At the PBEsol level, substitutional Zn on the Al site in orthorhombic Fe5Al2Si (space group Fmmm, No. 69) (site fraction 1/8) shows a substitutional energy of 1.2 eV.
In experiments on SiSe2 (Ibam), the formation enthalpy is -0.61 eV/atom (298 K, thermochemical tables). According to r²SCAN+D3(BJ), orthorhombic silicon(IV) selenide (space group Ibam, No. 72) has a formation enthalpy of -0.5 eV/atom.